Q: What does r2SCAN give for silver chromium disulfide [R3m, no. 160] (ferromagnetic configuration)?
A: The total magnetic moment per atom is 0.75 μ_B/atom.

Task: estimate the PBEsol result for AgAs2AuMn2 [P-4m2, no. 115] (same cell size and shape as AgCuMn2As2).
Answer: total magnetic moment per atom 1.07 μ_B/atom

Task: estimate the PBEsol result for MnNiO6Ti2 [R3, no. 146] (+3.38% shear, axes [11-20] and [0001]).
Answer: total magnetic moment per atom 0.30 μ_B/atom

Task: estimate the PBE result for MnNi2Pt [Pmm2, no. 25] (-1.6% (010) biaxial strain).
Answer: total magnetic moment per atom 1.21 μ_B/atom

Q: What does PBEsol give for Fe3MoO12Sr4 [P4/mmm, no. 123] ([100] axis strained uniaxially by +3%)?
A: The total magnetic moment per atom is 0.51 μ_B/atom.

Task: estimate the LAK result for calcium ruthenium trioxide [I4/mcm, no. 140].
Answer: total magnetic moment per atom 0.40 μ_B/atom

Q: What does r2SCAN give for hcp Co [P63/mmc] (+1.6% biaxial strain in the (0001) plane)?
A: The total magnetic moment per atom is 1.76 μ_B/atom.
In the lab, unstrained Co (hexagonal, P63/mmc) shows a saturation moment per atom of 1.715 μB (near 0 K).

Q: What does PBE give for CoCu2Ni2 [R3m, no. 160] (-1.5% (0001) biaxial strain)?
A: The total magnetic moment per atom is 0.44 μ_B/atom.

Q: What does PBE give for Co4NiRh2 [Imm2, no. 44] (-2.4% (100) biaxial strain)?
A: The total magnetic moment per atom is 1.10 μ_B/atom.

Task: estimate the PBE result for Co2FeAl [Fm-3m].
Answer: total magnetic moment per atom 1.23 μ_B/atom
Experimentally, it has a saturation moment per atom of 1.317 μB.

Q: What does PBEsol give for K2NiF4-type O4Sr2V (under biaxial strain of +1.5% in the (110) plane, other dimensions fixed)?
A: The total magnetic moment per atom is 0.12 μ_B/atom.

Q: What does r2SCAN give for Se4TaV [P-6m2, no. 187] (-3% (0001) biaxial strain)?
A: The total magnetic moment per atom is 0.16 μ_B/atom.

Q: What does PBE give for CoMnOS [Cm, no. 8] ([010] axis strained uniaxially by +1%)?
A: The total magnetic moment per atom is 0.00 μ_B/atom.

Task: estimate the PBEsol result for AlCu3FePd3 [P-4m2, no. 115] (+0.8% (001) biaxial strain).
Answer: total magnetic moment per atom 0.45 μ_B/atom

Task: estimate the PBE result for a two-dimensional (2D) nanosheet of Bi2MnTe4 (biaxially strained in plane by +1.5%).
Answer: total magnetic moment per atom 0.71 μ_B/atom

Task: estimate the PBEsol result for Fe2Se3O9 [P63/m] (+3% uniaxial strain along [0001]) (remark: not the ground state).
Answer: total magnetic moment per atom 0.71 μ_B/atom

Task: estimate the AM05 result for Cr2CN [R-3m] (spins ferromagnetic).
Answer: total magnetic moment per atom 0.77 μ_B/atom

Task: estimate the PBE result for Fe3HgNi4 [Pmmm, no. 47] (-0.8% (001) biaxial strain).
Answer: total magnetic moment per atom 1.30 μ_B/atom

Q: What does PBEsol give for FeCoPd2 [I-4m2]?
A: The total magnetic moment per atom is 1.36 μ_B/atom.

Q: What does WC give for Fe2NiRh [P4/mmm, no. 123]?
A: The total magnetic moment per atom is 1.88 μ_B/atom.

Q: What does r2SCAN give for Cr2Mg2O9Ta2 [C2/c, no. 15]?
A: The total magnetic moment per atom is 0.53 μ_B/atom.

Q: What does PBEsol give for Bi2FeO6Ru [R3, no. 146]?
A: The total magnetic moment per atom is 0.39 μ_B/atom.

Q: What does PBEsol give for Ba2TiRuO6 [Fm-3m] (started as I4/m) (remark: doubtful)?
A: The total magnetic moment per atom is 0.20 μ_B/atom.

Task: estimate the r2SCAN result for fcc nickel.
Answer: total magnetic moment per atom 0.73 μ_B/atom
Experimentally, Ni (Fm-3m) has a saturation moment per atom of 0.6 μB (bulk value).

Task: estimate the HSE06 result for a two-dimensional (2D) nanosheet of S2Se2SnV (remark: doubtful).
Answer: total magnetic moment per atom 0.22 μ_B/atom

Task: estimate the PBE result for BeCo2O3 [Imm2] (remark: not the ground state).
Answer: total magnetic moment per atom 1.00 μ_B/atom

Q: What does PBE give for Ni3O6S [R3, no. 146] (AFM, alternating (10-10) planes)?
A: The total magnetic moment per atom is 0.00 μ_B/atom.

Task: estimate the PBEsol result for hexagonal Fe3Ge.
Answer: total magnetic moment per atom 1.55 μ_B/atom
Experiment gives it a net moment of 1.5 μB/atom (by magnetisation measurements).

Task: estimate the PBE+D3(BJ) result for Cl6IrNi [C2, no. 5].
Answer: total magnetic moment per atom 0.13 μ_B/atom

Q: What does SCAN give for CoPd [Pm-3m, no. 221]?
A: The total magnetic moment per atom is 1.20 μ_B/atom.
Experiment gives CoPd (Fm-3m) a saturation moment per atom of 1.16 μB (extrapolated to 0 K and infinite field, magnetic induction).

Task: estimate the PBE result for MnNi2Si [P4_2/mmc, no. 131] (remark: not the ground state).
Answer: total magnetic moment per atom 0.94 μ_B/atom

Task: estimate the PBE result for Ruddlesden–Popper potassium tetrafluoronickelate(II) (+1.5% shear, axes [100] and [001]).
Answer: total magnetic moment per atom 0.00 μ_B/atom